rhombohedral Na2K2ZnBi2 in R-3m; optB88-vdW; enthalpy of formation -0.34 eV per atom
tetragonal ordered Ta0.4Nb0.6 in I4/mmm; HSE06; near-Fermi-level density of states (DOS, window half-width ≈ 0.2 eV) 1.158 states/eV per atom; Voigt–Reuss–Hill shear modulus 45.71 GPa; modulus of elasticity (Hill average) 126.9 GPa; elastic stiffness constant C11 271.3 GPa; elastic stiffness constant C12 152.4 GPa; elastic stiffness constant C13 146.7 GPa
powellite (calcium molybdate), +6.75% [110]/[001] shear strain; WC; calculated VBM–CBM gap 3.15 eV [measured: unstrained CaMoO4 (tetragonal scheelite, I41/a): band gap = 4.5 eV (single crystal, optical absorption)]
tetragonal ordered Cd0.6Zn0.4Te in I-4m2; PBEsol (remark: without LO-TO splitting); ω_max(Γ) 184 cm-1
monoclinic TiPtRu2 in P21/m; r²SCAN+rVV10; volume 14.2 Å³ per atom
orthorhombic La2Ir3Pd4 in Fmmm; r²SCAN-L; near-Fermi-level density of states (DOS, window half-width ≈ 0.2 eV) 0.860 states/eV per atom
tetragonal CaFeIrGe2 in I-4m2, (100) in-plane biaxial strain of +1.5%; HSE06; calculated VBM–CBM gap 0.00 eV
LuBiK2F8 in P4/mmm; HSE06; calculated VBM–CBM gap 5.48 eV